Computed values

MACE-MPA-0 (machine-learned potential) gives PbB2HfO6 in R-3 a bulk modulus of 105 GPa.
LDA predicts that Ti4NbVSi4 in P4/m (remark: doubtful: it includes the strain energy of another functional's geometry) has an energy of mixing from Ti2NbSi2 and Ti2VSi2 in the P4/mbm structure of 7.309 meV/atom.
HLE16 predicts that ordered AlP0.8As0.2 in I-4 has a hole mass (harmonic mean over directions) of 0.392 m_e.
SCAN gives ordered Ge0.25Si0.75 in R-3 (+1% strain along [0001], no Poisson relaxation) a density of states within about 0.2 eV of the Fermi level of 0.058 states/eV per atom.
LDA gives PtAl3 in Pmmn a density of states within about 0.2 eV of the Fermi level of 0.410 states/eV per atom.
LDA gives calcium indate in Fd-3m a calculated smallest direct gap of 2.000 eV. In experiments on CaIn2O4 (Pnma), the band gap is 3.2 eV (powder, approximate, RuO2-loaded photocatalyst).
OFR2 gives YSn3As4 in Pm-3m (remark: doubtful: it includes the strain energy of another functional's geometry) an energy of formation of -0.42 eV per atom.
HISS gives Mn4Co3Ni in P4/mmm (remark: doubtful) a volume of 14.6 Å³ per atom.
HSE06 predicts that InGa6P5As2 in R3m (-2.25% strain along [11-20], no Poisson relaxation) has a calculated smallest direct gap of 1.268 eV, an energy relative to the unstrained cell of 5.488 meV/atom and a uniaxial stress, positive in tension of -3.650 GPa.
PBEsol gives MgTlO6I in P312 (under 12 GPa) a calculated band gap of 0.78 eV.
HSE06 predicts that Na6OSe2 in P-3m1 has a calculated smallest direct gap of 2.523 eV, a shear modulus (Hill average) of 20.24 GPa, a Young's modulus (Hill average) of 49.95 GPa, an elastic constant C11 of 57.03 GPa, an elastic constant C12 of 15.53 GPa and an elastic constant C13 of 20.83 GPa.
SevenNet-0 (machine-learned potential) predicts that Nb2CuC in R-3m (in the Nb2AuC lattice) has a lowest optical phonon at the zone centre (negative if imaginary) of 85.37 cm⁻¹.
HSE06 gives L12 Fe3Pt in Pm-3m (remark: doubtful: the run may have ended in a false, metastable or unconverged electronic or spin state) a lowest optical phonon at the zone centre (negative if imaginary) of 133.3 cm⁻¹.
PET-OMat-S (machine-learned potential) gives B2PSb in R3m (+4.5% (11-20) biaxial strain) an energy relative to the unstrained cell of 51.76 meV/atom and a mean in-plane stress, positive in tension of 11.36 GPa.
optB88-vdW gives SnMg3SeTe3 in Pmm2 a lowest optical phonon at the zone centre (negative if imaginary) of 29.80 cm⁻¹.
r²SCAN predicts that HfMo2Si2C5 in P3m1 (in the TiMo2Si2C5 lattice) (remark: without LO-TO splitting) has a top optical phonon of 840 cm⁻¹.
PBEsol predicts that Na2Ba2BiSb in P-4m2 has an elastic constant C33 of 39.44 GPa, an elastic constant C44 of 7.68 GPa, a Poisson's ratio (Hill average) of 0.318, a longitudinal speed of sound in a polycrystal of 2.820 km/s, a transverse speed of sound in a polycrystal of 1.457 km/s and an elastic Debye temperature of 141.1 K.
PBEsol predicts that NbGa in Cmcm (-1% (010) biaxial strain) (remark: without LO-TO splitting) has a top optical phonon of 313 cm⁻¹.
LDA gives TiAg5 in P4/mmm a density of states within about 0.2 eV of the Fermi level of 0.699 states/eV per atom.
HSE06+D3 predicts that RbTaSBr4 in C2 (remark: doubtful: it relaxed to a cell whose proportions differ from the given one's by over 8%) has a calculated smallest direct gap of 3.391 eV.
HSE06 predicts that scheelite lutetium orthovanadate has a calculated band gap of 4.33 eV. In experiments on LuVO4 (I41/amd), the optical gap is 3.76 eV (at an unstated temperature, by optical absorption, on a single crystal).
PBEsol gives Ba2SrMgAg2 in I4/mmm an energy of formation of -0.16 eV per atom.
PET-OMAD-S (machine-learned potential) predicts that MgInCu3Ag in R3m has an elastic constant C44 of 36.04 GPa, a Poisson's ratio (Hill average) of 0.325, a longitudinal speed of sound in a polycrystal of 4.340 km/s, a transverse speed of sound in a polycrystal of 2.212 km/s and an elastic Debye temperature of 297.5 K.
r²SCAN gives BaAl2AuZn in I4mm an energy of formation of -0.47 eV per atom.